Simulation summary

## SnPbSTe [R3m], ε$_{biax}$ = +2.4% in the (11$\bar{2}$0) plane
revPBE results
volume: 33 Å³ per atom

## ZrSiC2 [P3m1]
DFT-PBE results
volume: 13 Å³ per atom

## WAs [I4$_1$md]
DFT-PBEsol results
volume: 16 Å³ per atom

## NiO [F-43m]
PET-OMat-S (machine-learned potential) results
volume: 12 Å³ per atom
lab value: NiO (Fm-3m): volume 9.11 Å³/atom (diffraction)

## MoIrO$_5$ [Amm2], ε$_{biax}$ = +1.2% in the (001) plane
DFT-PBEsol results
volume: 13 Å³ per atom

## PbZrBa$_2$O$_6$ [P4/mmm], 67% unlike-species pairs, P4/mmm ordering
PET-OMAD-S (machine-learned potential) results
volume: 15 Å³ per atom

## SnCd$_7$ [P4/mmm]
DFT-PBE results
volume: 23 Å³ per atom

## SrTiO3 [R3m]
PET-OMAD-S (machine-learned potential) results
volume: 12 Å³ per atom
lab value: SrTiO3 (Pm-3m): volume 11.85 Å³/atom (diffraction)

## TiSiO$_4$ [F$\bar{4}$3m], at p = 2 GPa
MACE-MPA-0+D3(BJ) (machine-learned potential) results
volume: 20 Å³ per atom

## MoTiN$_2$ [P6$_3$/mmc]
DFT-r2SCAN results
volume: 10 Å³ per atom

## MgLiH$_2$ [P4/mmm], at p = 10 GPa
DFT-r2SCAN results
volume: 10 Å³ per atom

## TiMnO$_3$-I
PET-OMat-S (machine-learned potential) results
remark: not the ground state
volume: 11 Å³ per atom
lab value: volume 10.89 Å³/atom (diffraction)